Calculated properties

SnO [Pmn2_1], +1% biaxial strain in the (001) plane by r2SCAN+rVV10 => unit cell dimension a 3.336 Å, cell parameter along the b axis 5.815 Å, ρ 5.854 g/cm^3, average nearest-neighbour interatomic distance 2.118 Å, minimum first-shell distance around O 2.118 Å, longest O–neighbour distance in the first coordination sphere 2.133 Å [measured: unstrained SnO (black tetragonal, P4/nmm): density 6.32 g/cm³]
MnIn [P4/mmm] by r2SCAN => unit cell dimension a 3.019 Å, c 4.074 Å, ρ 7.592 g/cm^3, average nearest-neighbour interatomic distance 2.951 Å, average distance from In to its 12 nearest neighbors 2.973 Å
ZnAl2Te4 [P-42m] by r2SCAN => unit cell dimension a 5.945 Å, c 6.100 Å, ρ 4.850 g/cm^3, average nearest-neighbour interatomic distance 2.647 Å [measured: ZnAl2Te4 (phase not stated): density 4.955 g/cm³ (x-ray density)]
Mo2RuNi [I4/mmm] by r2SCAN => unit cell dimension a 3.802 Å, c 7.599 Å, ρ 10.63 g/cm^3, average nearest-neighbour interatomic distance 2.688 Å
ZnCd3SSe2Te [Cm], +3% uniaxial strain along [010] by HSE06 => unit cell dimension a 14.22 Å, cell parameter along the b axis 4.398 Å, c 7.356 Å, ρ 5.304 g/cm^3, average nearest-neighbour interatomic distance 2.559 Å, minimum first-shell distance around Te 2.661 Å
CaPdNiP2 [F222] by r2SCAN => unit cell dimension a 5.693 Å, cell parameter along the b axis 5.695 Å, c 9.524 Å, ρ 5.746 g/cm^3, average nearest-neighbour interatomic distance 2.455 Å, average distance from Ni to its 4 nearest neighbors 2.378 Å
ZrMoS3Te [P3m1], at 4 GPa by r2SCAN+D3(BJ) => unit cell dimension a 3.293 Å, c 12.62 Å, ρ 5.758 g/cm^3, average nearest-neighbour interatomic distance 2.532 Å, mean distance between the zirconium site and the 3 closest atoms 2.465 Å
CsRb2At3 [P-3m1], +1% biaxial strain in the (0001) plane by r2SCAN => unit cell dimension a 5.495 Å, c 13.20 Å, ρ 4.490 g/cm^3, average nearest-neighbour interatomic distance 3.838 Å, minimum first-shell distance around Cs 3.959 Å, longest Cs–neighbour distance in the first coordination sphere 3.959 Å
InS [R3m], -1.2% biaxial strain in the (0001) plane by r2SCAN+D3(BJ) => unit cell dimension a 3.824 Å, c 24.61 Å, ρ 4.696 g/cm^3, average nearest-neighbour interatomic distance 2.510 Å, minimum first-shell distance around S 2.510 Å, longest S–neighbour distance in the first coordination sphere 2.510 Å [measured: unstrained InS (orthorhombic, Pnnm): density 5.2 g/cm³ (298 K)]
Sn2PbSi5 [Cm] by r2SCAN => unit cell dimension a 13.85 Å, cell parameter along the b axis 4.166 Å, c 7.222 Å, ρ 4.726 g/cm^3, average nearest-neighbour interatomic distance 2.455 Å, β angle of the conventional unit cell 99.45 °
CsNa2RhCl6 [R-3] by r2SCAN => unit cell dimension a 6.673 Å, c 24.10 Å, ρ 2.651 g/cm^3, average nearest-neighbour interatomic distance 2.555 Å, minimum first-shell distance around Rh 2.366 Å, longest Rh–neighbour distance in the first coordination sphere 2.366 Å
InAl2GaBAs5 [Cm], +1% biaxial strain in the (001) plane by HSE06 => unit cell dimension a 20.86 Å, cell parameter along the b axis 3.959 Å, c 5.541 Å, ρ 4.702 g/cm^3, average nearest-neighbour interatomic distance 2.337 Å, minimum first-shell distance around Al 2.429 Å
Ni5SiAs [P4/mmm] by r2SCAN => unit cell dimension a 3.583 Å, c 6.309 Å, ρ 8.129 g/cm^3, average nearest-neighbour interatomic distance 2.368 Å, minimum first-shell distance around Ni 2.343 Å, longest Ni–neighbour distance in the first coordination sphere 2.533 Å
alpha-SnS, at 4.5 GPa by r2SCAN => unit cell dimension a 10.94 Å, cell parameter along the b axis 3.927 Å, c 4.220 Å, ρ 5.526 g/cm^3, average nearest-neighbour interatomic distance 2.608 Å, minimum first-shell distance around Sn 2.608 Å [measured: SnS (herzenbergite, Pnma) at ambient pressure: density 5.16 g/cm³ (measured specific gravity); SnS (orthorhombic layered, Pnma): a = 3.98, b = 4.33, c = 11.18 Å (on the paper's own axes)]
MnPt5 [Cmmm] by r2SCAN => unit cell dimension a 3.903 Å, cell parameter along the b axis 11.85 Å, c 3.917 Å, ρ 18.89 g/cm^3, average nearest-neighbour interatomic distance 2.740 Å, minimum first-shell distance around Mn 2.726 Å
Hf3S3Se2Te [P3m1], +1.5% biaxial strain in the (0001) plane by r2SCAN+D3(BJ) => unit cell dimension a 3.776 Å, c 18.35 Å, ρ 6.722 g/cm^3, average nearest-neighbour interatomic distance 2.632 Å, minimum first-shell distance around Se 2.672 Å, longest Se–neighbour distance in the first coordination sphere 2.675 Å
Cd5Se3Te2 [R3m], +0.75% uniaxial strain along [0001] by HSE06 => unit cell dimension a 4.453 Å, c 55.11 Å, ρ 5.549 g/cm^3, average nearest-neighbour interatomic distance 2.698 Å, minimum first-shell distance around Se 2.661 Å, longest Se–neighbour distance in the first coordination sphere 2.702 Å
Ta2Nb3CN4 [P-6m2] by PBEsol => unit cell dimension a 2.950 Å, c 14.28 Å, ρ 10.94 g/cm^3, average nearest-neighbour interatomic distance 2.213 Å
In3AlSe6 [R3], +1.5% biaxial strain in the (0001) plane by r2SCAN => unit cell dimension a 6.902 Å, c 18.08 Å, ρ 5.646 g/cm^3, average nearest-neighbour interatomic distance 2.634 Å, minimum first-shell distance around Al 2.578 Å, longest Al–neighbour distance in the first coordination sphere 2.633 Å
Ga2Al4N5As [Cm] by r2SCAN => unit cell dimension a 17.23 Å, cell parameter along the b axis 3.259 Å, c 5.266 Å, ρ 4.406 g/cm^3, average nearest-neighbour interatomic distance 1.939 Å, β angle of the conventional unit cell 90.41 °
Ba2SrMn2O8 [R-3m], -0.75% biaxial strain in the (0001) plane by HSE06 => unit cell dimension a 5.643 Å, c 21.17 Å, ρ 5.121 g/cm^3, average nearest-neighbour interatomic distance 1.877 Å, minimum first-shell distance around Ba 2.531 Å, longest Ba–neighbour distance in the first coordination sphere 2.893 Å
A15 Mo3Sn by r2SCAN => unit cell dimension a 5.098 Å, ρ 10.19 g/cm^3, average nearest-neighbour interatomic distance 2.624 Å, average distance from Sn to its 12 nearest neighbors 2.850 Å [measured: a = 5.09 Å (A15)]
ZrMn2O6 [P-31m] by HSE06 (remark: not the ground state) => unit cell dimension a 4.837 Å, c 4.556 Å, ρ 5.345 g/cm^3, average nearest-neighbour interatomic distance 1.902 Å, minimum first-shell distance around Mn 1.876 Å, longest Mn–neighbour distance in the first coordination sphere 1.876 Å
gamma-InSe [R3m] by HSE06+D3 => unit cell dimension a 4.026 Å, c 25.71 Å, ρ 5.352 g/cm^3, average nearest-neighbour interatomic distance 2.639 Å, minimum first-shell distance around In 2.639 Å, longest In–neighbour distance in the first coordination sphere 2.788 Å [measured: a = 4 Å (rhombohedral, X-ray diffraction), density 5.53 g/cm³ (rhombohedral)]